Crystal; Space group; System; Theory; Volume [Å³ per atom]; lab value
LaNaO₆Ti₂; P4/mmm, #123; biaxially strained by +1% in the (110) plane; PET-OMat-S+D3(BJ) (machine-learned potential); 11.9; -
wurtzite CdTe; P63mc; -; rSCAN; 35.4; CdTe (F-43m): volume 34.01 Å³/atom (diffraction)
Al3BP2As2; Pmm2; -; DFT (LDA); 18.7; -
Cd₃Hg₂S₂Te₃; Cm, #8; biaxially strained by +3% in the (001) plane; PET-OMat-S (machine-learned potential); 32.8; -